Simulation summary

α-AgSbS2 (space group C2/c, monoclinic), -1.5% [001] uniaxial strain by GGA-PBE -> electron effective mass 0.59 m₀
Mg2CdZn5O8 (space group Cm), -0.5% biaxial strain in the (001) plane by GGA-PBEsol -> electron effective mass 0.18 m₀
tetragonal Ba3HfTi2O9 (space group P4mm, tetragonal) by RPBE -> electron effective mass 0.68 m₀
hexagonal ZnTe (space group P63mc, hexagonal) by GLLB-SC -> electron effective mass 0.11 m₀; vs measured: ZnTe (F-43m): electron mass = 0.13 m_e
GaAlAs2 (space group Cm) by revPBE+D3 -> electron effective mass 0.09 m₀
rhombohedral LuGa2AlS6 (space group R3, rhombohedral) by r²SCAN -> electron effective mass 0.26 m₀
monoclinic ordered Ga0.25Al0.75N (space group Pm, monoclinic), +1.2% [100]/[010] shear strain by GGA-PBEsol -> electron effective mass 0.27 m₀
monoclinic ZrGeSi2O8 (space group C2/m, monoclinic), under 8 GPa by r²SCAN (remark: doubtful) -> electron effective mass 1.14 m₀
Ge8SSe4Te3 (space group Pm) by rev-vdW-DF2 -> electron effective mass 0.24 m₀
HfZrTiS6, sheet by r²SCAN -> electron effective mass 0.58 m₀
triclinic InAl2Sb3 (space group P1, triclinic), +1.5% [001] uniaxial strain by r²SCAN (remark: doubtful) -> electron effective mass 0.17 m₀
SrGa2Se4 (space group Cccm), +2.4% biaxial strain in the (010) plane by LDA -> electron effective mass 0.36 m₀
trigonal AuCu2I3 (space group P3m1, trigonal), under uniaxial strain of +2.4% in the [11-20] direction, other dimensions fixed by PBE+D3(BJ) (remark: doubtful: the differences between the cells may be largely numerical noise or rounding) -> electron effective mass 0.11 m₀
HfMoTiO6 (space group Imm2) by GGA-PBE (remark: doubtful) -> electron effective mass 2.96 m₀
tetragonal Ba2AlTaO6 (space group P4/mmm, tetragonal), biaxially strained by +2% in the (100) plane by LAK (remark: doubtful) -> electron effective mass 0.48 m₀
trigonal HgBe7S6Te2 (space group P3m1, trigonal) by GGA-PBEsol (remark: doubtful) -> electron effective mass 0.70 m₀